Simulation summary

Experiment gives TaTe2 (C2/m) a volume of 26.32 Å³/atom (diffraction). PBE+D3(BJ) predicts that tantalum ditelluride (TaTe2) in P6_3/mmc has a volume of 26 A^3/atom.
GGA-PBEsol gives ZrCuSiAs in P4/nmm a volume of 16 A^3/atom.
GGA-PBE predicts that NbSTe in F-43m has a volume of 25 A^3/atom.
PET-OMat-S (machine-learned potential) gives TaHfSi4 in F222 a volume of 15 A^3/atom.
GGA-PBE predicts that rock-salt hafnium carbide has a volume of 13 A^3/atom.
PET-MAD-S 1.6 (machine-learned potential) predicts that Ga5N2Sb2As in C2 has a volume of 19 A^3/atom.
SevenNet-0 (machine-learned potential) gives Pt5Ba in P6/mmm (-0.75% biaxial strain in the (0001) plane) a volume of 20 A^3/atom.
PET-OMat-S (machine-learned potential) predicts that Ti2SrCaO6 in Pmm2 (-0.5% biaxial strain in the (001) plane) has a volume of 12 A^3/atom.
Measurements on SiC (24-layer polytype, R3m) find a volume of 10.37 Å³/atom (diffraction). GFN1-xTB (tight binding) gives silicon carbide (SiC) in Pmm2 a volume of 12 A^3/atom.
In the lab, BaF2 (Fm-3m) shows a volume of 19.86 Å³/atom (diffraction). r²SCAN predicts that cubic barium fluoride has a volume of 20 A^3/atom.
Experimentally, unstrained MnPtGa (P63/mmc) has a volume of 15.08 Å³/atom (diffraction). PET-OMat-S (machine-learned potential) predicts that MnPtGa in P63/mmc (-1% uniaxial strain along [1-100]) has a volume of 15 A^3/atom.
GFN1-xTB (tight binding) gives AlGa3As3Sb in Pm a volume of 25 A^3/atom.
LDA predicts that MgCd2CoO4 in P3m1 (remark: not the ground state) has a volume of 13 A^3/atom.
Measurements on unstrained AlAg (R-3m) find a volume of 17.18 Å³/atom (diffraction). GGA-PBEsol gives AlAg in Pm (+1.5% biaxial strain in the (001) plane) a volume of 16 A^3/atom.
r²SCAN predicts that InGa4Sb5 in R3m has a volume of 30 A^3/atom.
SevenNet-0+D3(BJ) (machine-learned potential) gives ScCu3Ga2O6 in C2/m a volume of 12 A^3/atom.
MEAM (force field) gives MnCoNi2 in Pmmm (-2% uniaxial strain along [100]) a volume of 11 A^3/atom.
PBE+D3(BJ) gives Ti2Sn3S5Se5 in P3m1 (-1.5% biaxial strain in the (0001) plane) a volume of 22 A^3/atom.
When Bi2Mg2Ca (P-3m1) is measured, the volume is 29.57 Å³/atom (173 K, diffraction). PET-OMAD-S (machine-learned potential) predicts that Bi2Mg2Ca in P-3m1 has a volume of 29 A^3/atom.
PW91 gives Ag5CuSn2 in Pmm2 (+0.5% uniaxial strain along [010]) a volume of 19 A^3/atom.
As measured, SnSe2 (P-3m1) has a volume of 25.73 Å³/atom (diffraction). MACE-MPA-0+D3(BJ) (machine-learned potential) gives CdI2-type tin diselenide a volume of 26 A^3/atom.
In experiments on InN (P63mc), the volume is 15.39 Å³/atom (diffraction). PET-OMat-S+D3(BJ) (machine-learned potential) predicts that wurtzite InN in P63mc has a volume of 16 A^3/atom.
As measured, unstrained Ag3VO4 (C2/c) has a volume of 14.55 Å³/atom (153 K, diffraction). GGA-PBEsol predicts that silver orthovanadate (Ag3VO4) in P-1 (+2% biaxial strain in the (001) plane) (remark: doubtful: it relaxed to a cell whose proportions differ from the given one's by over 8%) has a volume of 14 A^3/atom.
AM05 gives Ag3Co in R-3m a volume of 15 A^3/atom.